Ba2V2Te2O11 (P21/m): theory against experiment

Volume. Calculations give 16.27 Å³/atom with MS2, 16.34 Å³/atom with DFT-r2SCAN, 15.16 Å³/atom with DFT (LDA), 17.99 Å³/atom with BLYP, 16.56 Å³/atom with PBE0, 16.47 Å³/atom with rVV10, 15.93 Å³/atom with vdW-DF-cx, 16.69 Å³/atom with LAK, 15.93 Å³/atom with DFT-PBEsol, 16.6 Å³/atom with DFT-HSE06, 17.39 Å³/atom with BEEF-vdW, 16.03 Å³/atom with r2SCAN+D3, 17.02 Å³/atom with DFT-PBE and 17.32 Å³/atom with B3LYP. In the lab it is 16.18 Å³/atom (293 K, diffraction).